Calculated properties

tetragonal Li-Ca-Mg compound LiCaMg2 (space group P4/mmm, #123) (+3.6% isotropic strain within the (001) plane) was studied in SCAN, where its mean atomic volume equals 26.9 Å^3/atom.

trigonal copper indium ditelluride (CuInTe2) (space group P3m1, #156) was studied in GGA-PBE, where its mean atomic volume equals 31.1 Å^3/atom. In experiments on CuInTe2 (I-42d), the volume is 29.33 Å³/atom (diffraction).

Within PET-OMat-S (machine-learned potential), orthorhombic ordered Mg0.5Zn0.5S0.25Te0.75 (space group Pmm2, #25) is found to have a mean atomic volume of 29.1 Å^3/atom.

CO2 (space group C2221) was studied in r²SCAN, where its mean atomic volume equals 7.8 Å^3/atom. In experiments on CO2 (Pa-3), the volume is 14.82 Å³/atom (150 K, diffraction).

Within MACE-MPA-0 (machine-learned potential), orthorhombic magnesium indium aluminum oxide (MgInAlO4) (space group Imma, #74) (-2.25% isotropic strain within the (001) plane) is found to have a mean atomic volume of 11.2 Å^3/atom.

cubic gallium bismide (GaBi) (space group Pm-3m, #221) was studied in GGA-PBEsol, where its mean atomic volume equals 24.5 Å^3/atom.

orthorhombic dicobalt germanide (Co2Ge) (space group Pnma, #62) was studied in MACE-MPA-0 (machine-learned potential), where its mean atomic volume equals 11.6 Å^3/atom.

tetragonal Fe2EuPAs (space group I4mm, #107) (uniaxially strained by -2.4% along [100]) was studied in GGA-PBE, where its mean atomic volume equals 16.1 Å^3/atom.

Within GGA-PBEsol, rhombohedral potassium zinc phosphide (K4ZnP2) (space group R-3m, #166) (-0.5% isotropic strain within the (0001) plane) is found to have a mean atomic volume of 33.0 Å^3/atom. Experimentally, unstrained K4ZnP2 (R-3m) has a volume of 34.53 Å³/atom (diffraction).

tetragonal ordered Hf0.75Ti0.25O2 (space group I-42m, #121) (uniaxially strained by +1.2% along [110]) was studied in r²SCAN, where its mean atomic volume equals 10.8 Å^3/atom.

Within WC, tetragonal palladium germanide (PdGe2) (space group I4/mcm, #140) is found to have a mean atomic volume of 16.9 Å^3/atom.

hexagonal tin monocarbide (SnC) (space group P6_3mc, #186) was studied in DFT-LDA, where its mean atomic volume equals 15.2 Å^3/atom.

Within PET-OMat-S+D3(BJ) (machine-learned potential), rhombohedral ordered Hg0.5Mg0.5Te (space group R3m, #160) is found to have a mean atomic volume of 34.0 Å^3/atom.

Within DFT-LDA, Ge2SbGaTe5 (space group P3m1) is found to have a mean atomic volume of 26.9 Å^3/atom.

Within GGA-PBEsol, PtNi3Si4 (space group Pm) (-0.75% biaxial strain in the (001) plane) is found to have a mean atomic volume of 12.5 Å^3/atom.

Hf2PbC (space group P63/mmc) was studied in optB88-vdW, where its mean atomic volume equals 18.1 Å^3/atom.

pyrite-type osmium(IV) sulfide was studied in PET-OMat-S (machine-learned potential), where its mean atomic volume equals 15.1 Å^3/atom. As measured, OsS2 (Pa-3) has a volume of 14.79 Å³/atom (diffraction).

Within GGA-PBEsol, cubic Li-Pd-Ga compound Li2PdGa (space group F-43m, #216) is found to have a mean atomic volume of 13.8 Å^3/atom.

orthorhombic Zr-Mn-Sn compound ZrMnSn2 (space group Pmm2, #25) (AFM, alternating (001) planes) was studied in GGA-PBEsol, where its mean atomic volume equals 20.2 Å^3/atom.

Within r²SCAN, rhombohedral ordered HgSe0.5Te0.5 (space group R3m, #160) is found to have a mean atomic volume of 32.6 Å^3/atom.

In6P5As (space group P3m1) was studied in GFN1-xTB (tight binding), where its mean atomic volume equals 26.8 Å^3/atom.

monoclinic ordered W0.5Mo0.5S2 (space group C2/m, #12) (under 3 GPa pressure) was studied in r2SCAN+D3(BJ), where its mean atomic volume equals 17.0 Å^3/atom.

monoclinic Ge5C7 (space group Cm, #8) (under 4 GPa pressure) was studied in r²SCAN, where its mean atomic volume equals 11.8 Å^3/atom.

Within MACE-MPA-0 (machine-learned potential), orthorhombic ordered Ge0.25Si0.75O2 (space group Immm, #71) (+2.25% isotropic strain within the (001) plane) is found to have a mean atomic volume of 8.8 Å^3/atom.